DFT results

PBEsol predicts that Li2Te in Fm-3m (at 4 GPa) has a theoretical E_g^dir of 3.602 eV.

HSE06 predicts that HfTi3O8 in C222 (-2% biaxial strain in the (001) plane) has a theoretical E_g^dir of 3.684 eV.

LDA gives Hf2SnSiO8 in I-4m2 (+3% biaxial strain in the (001) plane, other dimensions held) a theoretical E_g^dir of 3.258 eV.

HSE06@PBE gives MgZnO2 in P3m1 (+0.5% biaxial strain in the (0001) plane) a theoretical E_g^dir of 3.294 eV. Measurements on MgZnO2 (alloy, P63mc) find a band gap of 4.5 eV (film).

PBE predicts that cubic ZrO2 has a theoretical E_g^dir of 3.917 eV. Experiment gives ZrO2 (monoclinic, P21/c) a smallest direct gap of 5.3 eV (electron energy loss spectroscopy).

HSE06@PBE gives InGaO3 in R-3 (-0.5% biaxial strain in the (0001) plane) a theoretical E_g^dir of 3.507 eV. When unstrained InGaO3 (β-Ga2O3 type, C2/m) is measured, the band gap is 3.3 eV (approximate).

rev-vdW-DF2 gives SnGeSeTe in Pm (+0.8% uniaxial strain along [010]) a theoretical E_g^dir of 0.547 eV.

HSE06@PBE gives YAl2N3 in Cmc21 a theoretical E_g^dir of 3.766 eV.

PBEsol gives chalcopyrite CdSiAs2 a theoretical E_g^dir of 0.586 eV. Experimentally, CdSiAs2 (I-42d) has a band gap of 1.55 eV (chalcopyrite, 298 K, direct).

r2SCANh predicts that Pd3Nb2S8 in Pbam has a theoretical E_g^dir of 1.484 eV.

HSE06@PBE gives Ga2AlP3 in P3m1 a theoretical E_g^dir of 2.614 eV.

PBE predicts that ZnTe has a theoretical E_g^dir of 1.325 eV. Experiment gives it a band gap of 2.3 eV (bulk).

WC gives half-Heusler ZrCoBi a theoretical E_g^dir of 1.731 eV.

PBE gives InGa2AlO6 in Cm (+0.5% biaxial strain in the (100) plane) a theoretical E_g^dir of 2.139 eV.

RPBE predicts that InGaN2 in Cm (-1.5% uniaxial strain along [100]) has a theoretical E_g^dir of 0.410 eV. As measured, In0.5Ga0.5N (alloy, wurtzite, P63mc) has a band gap of 1.75 eV (film, 295 K, optical absorption).

PBEsol predicts that SrCd2As2 in P-3m1 has a theoretical E_g^dir of 0.188 eV.